DFT results

compound; space group; measured; method; bulk modulus [GPa]
GaCo4Sc5; P4/mmm; -; PBEsol; 115
AgAu3Pd3; P63/m; -; EAM (force field); 168
Ag5Au7; C2/m; -; EAM (force field); 143
Cu2AgMg3; P4/mmm; -; PBEsol; 75
Mn3FeCoGe3; P6322; -; MACE-MPA-0 (machine-learned potential); 107
Ag3Rb2CsAsP; R3m; -; r²SCAN; 24
Cs4N6BrCl; Cmmm; -; PET-MAD-S 1.6 (machine-learned potential); 17
RuCaP; P4/nmm; -; PET-OMAD-S (machine-learned potential); 84
CrMgRbCsH6; P3m1; -; r²SCAN; 20
ZnPtHfMg; F-43m; -; PET-OMAD-S (machine-learned potential); 131
Zn3V2O8; R-3m; Zn3V2O8 (orthorhombic ambient phase, Cmce): bulk modulus = 120 GPa (300 K, high-pressure synchrotron powder XRD); PET-OMAD-S+D3(BJ) (machine-learned potential); 137
Al3TiZr2; P63/mmc; -; EAM (force field); 105